formula	symmetry	theory	volume [Å3/atom]	lab value
rutile ZnF2	P42/mnm	BLYP	12.5	volume 11.56 Å³/atom (293 K, diffraction)
L12 Fe3Pt	Pm-3m	revPBE+D3	12.6	volume 12.97 Å³/atom (diffraction)
skutterudite rhodium triantimonide	-	HSE	24.8	volume 24.59 Å³/atom (diffraction)
distorted inverse spinel lithium copper vanadate	-	GGA-PBE	10.7	volume 10.26 Å³/atom (diffraction)